Simulation summary

CoZnSn2O6 in R3 by DFT-PBEsol -> transverse acoustic velocity vT in polycrystalline form 2.657 km/s, Debye temperature from elastic constants 397.3 K
AlBN2 in Cm, -0.5% biaxial strain in the (100) plane by r²SCAN+rVV10 -> E_strained − E_unstrained 0.902 meV/atom, avg. in-plane stress (+ = tension) -2.938 GPa
ScIr2AgB2 in Cmmm by DFT-PBEsol -> formation energy per atom -0.27 eV per atom
AuZn3 in Pm-3m, No. 221 by MS-PBEl -> volume per atom 14.6 Å^3/atom [lab value: AuZn3 (Pm-3n): volume 15.43 Å³/atom (diffraction)]
CaIn2O4 in Fd-3m, No. 227, under biaxial strain of -1.2% in the (001) plane by DFT-HSE06 -> mass per unit volume 5.611 g cm⁻³, mean nearest-neighbour distance 2.189 angstrom, shortest Ca–X distance (X in the first shell) 2.228 angstrom, longest Ca–neighbour distance in the first coordination sphere 2.228 angstrom, ε⊥ (normal to the (001) plane) 1.662 %
AuSn in P21/m, No. 11 by DFT-r2SCAN -> formation energy per atom -0.10 eV per atom [lab value: AuSn (NiAs type, P63/mmc): formation enthalpy -30.1 kJ/mol (298 K)]
LiNiP in P4/nmm, No. 129 by DFT-r2SCAN -> volume per atom 13.3 Å^3/atom
Fr2CuAgSO3 in Cm, No. 8 by HISS -> me* 1.08 mₑ